DFT results

tetragonal HoCuAs2 (#129) was studied in DFT-PBEsol, where its mean atomic volume equals 17.9 A^3/atom. Experimentally, HoCuAs2 (P4/nmm) has a volume of 18.34 Å³/atom (diffraction).
A (100)-oriented slab of SrPdAl3 (roughly 13 Å in thickness, outermost Al sites occupied by Mg) was studied in DFT-PBEsol, where its DOS near E_F (about ±0.2 eV) equals 0.510 states/eV per atom.
Within DFT-PBEsol, cubic NbV2Al (#225) is found to have a lattice parameter a of 6.186 angstrom.
Within HSEsol, the (001) surface of ZrInSn (Cmcm) (6.2 Å film) is found to have a vacuum work function of 4.04 eV.
The point defect S_Ge in alpha-germanium (1 out of 54) was studied in DFT (LDA) (remark: doubtful: it includes the strain energy of another functional's geometry), where its ΔE_sub equals 0.83 eV.
The neutral point defect C_Si in tetragonal CeCr2CSi2 (#123) (24-atom host supercell) was studied in hybrid DFT (HSE06), where its DOS near E_F (about ±0.4 eV) equals 0.570 states/eV per atom.
Ti4PtZn (P4/mmm) was studied in r2SCAN+SOC, where its formation energy per atom equals -0.47 eV atom⁻¹.
Within hybrid DFT (HSE06), the point defect Co_Ni in orthorhombic ZrNiB4 (#65) (1 out of 4) is found to have a DOS near E_F (about ±0.4 eV) of 0.206 states/eV per atom.
Within DFT (r2SCAN), tetragonal Sc2CoAl4Ge2(100) (#139) (4.0 Å thick) is found to have a vacuum work function of 4.11 eV.
Within DFT (LDA), rutile-type ruthenium dioxide is found to have a DOS near E_F (about ±0.4 eV) of 0.719 states/eV per atom.
Within hybrid DFT (HSE06), the neutral point defect V_Hf in cubic HfRuRhIn (#216) (pure-element reservoirs, 32-atom supercell) (remark: doubtful: it includes the strain energy of another functional's geometry) is found to have an E_f of 5.77 eV.
Within r2SCAN+D4, an atomically thin sheet of hexagonal InGaS2 (#186) (2L) (remark: doubtful) is found to have a hole effective mass (harmonic mean over directions) of 4.145 m₀.
Within DFT-PBEsol, the (101) surface of CaCo2As2 (I4/mmm) (11.0 Å film) is found to have a calculated band gap of 0.00 eV.
beta-TiCu4 was studied in r2SCAN+D3(BJ), where its formation energy per atom equals -0.10 eV atom⁻¹. Experimentally, TiCu4 (Pnma) has a formation enthalpy of -27.65 kJ/mol (calorimetry).
Within HSE06+D3(BJ), HfZrTaSe6 (R3) is found to have a calculated band gap of 0.00 eV.
Within r2SCAN+D3(BJ), the point defect Br_Se (site 2 of 2) in orthorhombic Zn8S5Se3 (#25) (1 out of 6) is found to have a calculated largest eigenvalue gap in the neighborhood of the Fermi level of 2.247 eV and a calculated energy gap between occupied and unoccupied states of 0.000 eV.